Computed values

DFT (r2SCAN) run on Sc2AsSb (R-3m), +0.75% biaxial strain in the (10-10) plane finished: density of states within about 0.2 eV of the Fermi level = 0.153 states/eV per atom, mean Fermi velocity = 6.555 10⁵ m/s, energy relative to the unstrained cell = 1.083 meV/atom, mean in-plane stress, positive in tension = 1.085 GPa
LDA (VWN) run on In2AlAs2Sb (P-3m1, trigonal), on the lattice of In2AlP2Sb finished: density of states within about 0.2 eV of the Fermi level = 0.441 states/eV per atom
AM05 run on ScNbMnFe (P42/mmc), +4.5% biaxial strain in the (001) plane, other dimensions held finished: density of states within about 0.2 eV of the Fermi level = 0.981 states/eV per atom, spin polarisation near the Fermi level = -59.29 %, largest spin moment on one atom = 0.697 μB, energy relative to the unstrained cell = 65.45 meV/atom, mean in-plane stress, positive in tension = 15.20 GPa
DFT (LDA) run on CoPt (Pmma, orthorhombic), at 20 GPa finished: density of states within about 0.2 eV of the Fermi level = 1.063 states/eV per atom, mean Fermi velocity = 3.245 10⁵ m/s, spin polarisation near the Fermi level = -46.92 %, largest spin moment on one atom = 1.682 μB; vs measured: CoPt (P4/mmm) at ambient pressure: ordered moment 1.7 μB (powder, for Co, neutron diffraction)
DFT-PBEsol run on La3CuZn2CdSi2 (Amm2), on the lattice of Sc3CuZn2CdSi2 finished: density of states within about 0.2 eV of the Fermi level = 0.542 states/eV per atom
hybrid DFT (HSE06) run on MnCu2Ga (Fm-3m, cubic), started as Fm-3m finished: density of states within about 0.2 eV of the Fermi level = 0.234 states/eV per atom, spin polarisation near the Fermi level = -10.90 %, largest spin moment on one atom = 4.153 μB
DFT (LDA) run on FeZn2Al3Ga3 (P-62m, hexagonal) finished: density of states within about 0.2 eV of the Fermi level = 0.460 states/eV per atom
DFT (r2SCAN) run on AgZn5 (Cmmm, orthorhombic) finished: density of states within about 0.2 eV of the Fermi level = 0.276 states/eV per atom
DFT-PBEsol run on W4Ru2CoCu (Amm2, orthorhombic), +2% uniaxial strain along [001], other dimensions held finished: density of states within about 0.2 eV of the Fermi level = 0.743 states/eV per atom, uniaxial stress, positive in tension = 8.139 GPa
DFT (r2SCAN) run on Ni3Ga (I4/mmm, tetragonal), +1.5% uniaxial strain along [110], other dimensions held (remark: doubtful: the average over energy may be far from the value at the Fermi level itself, and can even change the other way) finished: density of states within about 0.2 eV of the Fermi level = 1.333 states/eV per atom
DFT (r2SCAN) run on BaMgAgGa (R3m) finished: density of states within about 0.2 eV of the Fermi level = 0.599 states/eV per atom, mean Fermi velocity = 3.620 10⁵ m/s
DFT-PBEsol run on Mg2Ni3As (R-3m, rhombohedral) finished: density of states within about 0.2 eV of the Fermi level = 0.525 states/eV per atom